DD-r2SCANH gives RbY2InS4 [P-6m2] a theoretical lowest direct band-gap energy E_dir of 3.570 eV.
HSE06 predicts that TaCaP2 [R-3m] (remark: doubtful: it includes the strain energy of another functional's geometry) has an enthalpy of formation of -1.00 eV per atom.
PBEsol predicts that AgLiNaSb [F-43m] has an enthalpy of formation of -0.38 eV per atom.
r2SCAN gives InTi2N MAX phase a cell volume per atom of 14.3 A^3/atom.
PBEsol gives InPd5 [R32] a cell volume per atom of 15.3 A^3/atom.
PBEsol gives ZnMg4O5 [I4/m] a cell volume per atom of 9.4 A^3/atom.
r2SCAN gives SnSi7 [Amm2] (+2.25% uniaxial strain along [001]) a cell volume per atom of 22.0 A^3/atom.
TM predicts that Cu2ZnMg2O5 [Imm2] (remark: doubtful: the cell isn't fully relaxed) has a density of states within about 0.2 eV of the Fermi energy of 0.265 states/eV per atom, a spin polarization near EF of -85.73 % and a largest local spin magnetic moment μ_spin of 0.613 Bohr magnetons.
MACE-MPA-0 (machine-learned potential) predicts that MgCa2BaO [P4/mmm] (on the lattice of BaSr2MgO) has a lowest Γ-point phonon frequency excluding acoustic modes (imaginary reported as negative) of -147.2 cm⁻¹.
rVV10 predicts that rhombohedral antimony telluride (-1.6% uniaxial strain along [1-100]) (remark: without LO-TO splitting) has a highest Γ-point phonon frequency of 157 cm⁻¹. In experiments on unstrained Sb2Te3 (rhombohedral, R-3m), the highest zone-centre phonon is 165 cm⁻¹ (Raman spectroscopy).
PBEsol+U gives ZnNiBaF6 [P312] (remark: without LO-TO splitting) a highest Γ-point phonon frequency of 451 cm⁻¹.
r2SCAN+D4 gives RbAgO2 [Cmcm] a cell volume per atom of 20.7 A^3/atom.